{"formula": "Zr2Sn2SSe7", "case": "2D sheet, uniaxially strained in-plane by +2.4%, normal to a shortest lattice vector", "xc": "WC", "density of electronic states g(E) within roughly 0.2 eV on either side of the Fermi level [states/eV per atom]": 0.183}
{"formula": "trigonal MoSnS2Se2", "sg": "P3m1, trigonal", "case": "fixed ZrSnS2Se2 cell", "xc": "rev-vdW-DF2", "density of electronic states g(E) within roughly 0.4 eV on either side of the Fermi level [states/eV per atom]": 0.617, "near-E_F spin polarization [%]": 10.78, "maximum atom-resolved spin moment [μ_B]": 0.800}
{"formula": "rhombohedral Sr2N (distrontium nitride)", "sg": "R-3m, rhombohedral", "case": "ε_[0001] = +2.4%, uniaxial", "xc": "DFT (PBEsol)", "mean lateral strain ε_lat [%]": -0.086}
{"formula": "VWO5", "sg": "Pmn21", "xc": "DFT (PBE)", "remark": "doubtful: it includes the strain energy of another functional's geometry", "formation enthalpy [eV per atom]": -2.2}
{"formula": "Ge2NBr", "case": "2D sheet, fixed Ge2NI cell", "xc": "DFT (PBE)", "average distance from each atom to its closest neighbor [Å]": 2.131, "thickness excluding van der Waals radii [Å]": 6.478, "Br-site bond length averaged over the 2 nearest neighbours [Å]": 2.678}
{"formula": "MgSiP2", "sg": "P3m1", "xc": "DFT (PBE)", "remark": "without LO-TO splitting", "highest-frequency Γ mode without LO–TO splitting [cm⁻¹]": 534}
{"formula": "PbSi5C5Sn", "sg": "P3m1", "case": "at 2 GPa", "xc": "DFT (r2SCAN)", "remark": "doubtful", "density of electronic states g(E) within roughly 0.4 eV on either side of the Fermi level [states/eV per atom]": 0.117}
{"formula": "orthorhombic Sr2ScNbO6", "sg": "Amm2, orthorhombic", "xc": "HSEsol", "computed E_g (direct) [eV]": 2.946}
{"formula": "monoclinic ScInAl4N6", "sg": "Cm, monoclinic", "xc": "revPBE", "remark": "doubtful: it includes the strain energy of another functional's geometry", "formation enthalpy [eV per atom]": -1.2}
{"formula": "orthorhombic Sc2ZrHfO7", "sg": "Cmc2_1, orthorhombic", "xc": "SevenNet-0+D3(BJ) (machine-learned potential)", "remark": "without LO-TO splitting", "highest-frequency Γ mode without LO–TO splitting [cm⁻¹]": 816}
{"formula": "rhombohedral InAlS3", "sg": "R3c, rhombohedral", "case": "+2% biaxial (0001) strain at constant perpendicular cell length", "xc": "DFT (PBEsol)", "electron band mass [m₀]": 0.12}
{"formula": "CsLiH4SO5", "sg": "Cm", "case": "+1.5% biaxial strain in the (001) plane", "xc": "DFT (PBE)", "volume [Å^3/atom]": 13, "experimental value": "unstrained CsLiH4SO5 (Cm): volume 12.84 Å³/atom (diffraction)"}